First-principles data

formula, space group, case, theory, remark, result, expt.
hexagonal MnFeP, P-62m, -, revTPSS, doubtful: it includes the strain energy of another functional's geometry, energy of formation -0.62 eV per atom, -
ordered Cd0.6Zn0.4S, Cm, "neutral H(i) defect, vs. pure elements, 30 atoms/cell", SevenNet-l3i5 (machine-learned potential), -, defect formation energy 0.83 eV, -
TaW2CN2, Amm2, -, MACE-MPA-0 (machine-learned potential), -, shear modulus (Hill average) 162.9 GPa; Young's modulus (Hill average) 429.4 GPa; Poisson's ratio (Hill average) 0.318; longitudinal speed of sound in a polycrystal 6.216 km/s; transverse speed of sound in a polycrystal 3.209 km/s; elastic Debye temperature 491.6 K, -
BiSbTe3, Immm, "(100) surface, 9.1 Å film", PBE, -, work function 4.36 eV, -
GePb3C3Sn, P3m1, "(11-20) surface, 5.9 Å film", r2SCAN+rVV10, -, density of states within about 0.2 eV of the Fermi level 0.342 states/eV per atom, -
TiMoP2, Imm2, -, PBEsol, -, lowest optical phonon at the zone centre (negative if imaginary) 204.4 cm⁻¹, -
ordered W0.5Mo0.5Si2, Cmmm, -, PBEsol, -, lowest optical phonon at the zone centre (negative if imaginary) 176.0 cm⁻¹, -
zircon-type HfSiO4, -, -, MACE-MPA-0+D3(BJ) (machine-learned potential), -, volume 10.8 Å³ per atom, volume 10.73 Å³/atom (diffraction)
GaAl2N3, Cm, -, r2SCAN, -, theoretical widest gap near the Fermi level 3.841 eV; theoretical gap between filled and empty levels 3.841 eV, "GaAl2N3 (alloy, P63mc): band gap 4.87 eV (film, optical transmittance and reflectance)"
Cd2HgSTe2, Imm2, -, r2SCAN, -, volume 31.9 Å³ per atom, -
FeCoNi, I4mm, "(100) surface, 3.7 Å film", PBEsol, -, mean distance to the nearest neighbour 2.321 Å; distance between the film's outermost nuclei 2.356 Å; shortest distance between two atoms 2.199 Å, -
PdNi(100) slab, Pmmn, 9.4 Å thick, PBE, -, mean distance to the nearest neighbour 2.498 Å; distance between the film's outermost nuclei 8.141 Å; shortest distance between two atoms 2.446 Å, -
HfSnC2, P-4m2, -, PET-OMat-S (machine-learned potential), -, volume 16.4 Å³ per atom, -
delafossite PtCoO2, -, "Cu(Co) defect, dopant: Cu, 25%", PBE, doubtful, net spin moment of the cell 1.514 μB, -
SnGeBi4Te8, C2/m, "two-dimensional crystal, 1-layer", LDA, -, mean electron mass 0.10 electron masses, -
scheelite-type PbWO4(001) slab, -, 6.1 Å thick, PBEsol, -, ionization potential 7.37 eV, -
NaAlSi, P4/nmm, "neutral Al vacancy, 24-atom cell", PBEsol, -, density of states within about 0.4 eV of the Fermi level 0.245 states/eV per atom, -
vacancy-ordered double perovskite Rb2SnCl6, -, -, r2SCAN, -, volume 29.3 Å³ per atom, volume 28.94 Å³/atom (diffraction)
ordered Si0.5Ge0.5(100) slab, Ama2, "film thickness: 9.8 Å, termination: H", SCAN, doubtful: it includes the strain energy of another functional's geometry, surface energy relative to the bulk and H2 molecules 0.232 J/m², -
ordered NbW0.5Mo0.5(010) slab, Cmm2, 4.6 Å thick, PET-OMAD-S (machine-learned potential), -, surface energy 2.64 J/m², -
CaCl2, Fm-3m, -, WC, -, volume 24.3 Å³ per atom, CaCl2 (Pnnm): volume 28.09 Å³/atom (diffraction)
InBP2, R3m, "(11-20) surface, 3.6 Å film", PET-MAD-S 1.6 (machine-learned potential), -, surface energy 0.24 J/m², -
ordered InP0.6As0.4, Cm, "neutral V(In) defect (site 3 of 5), supercell of 30 atoms", PBEsol, -, net spin moment of the cell 0.999 μB; largest spin moment on one atom 0.116 μB, -
MnP-type PtGe, Pnma, "(010) surface, 7.5 Å film", PET-OMat-S (machine-learned potential), -, surface energy 1.02 J/m², -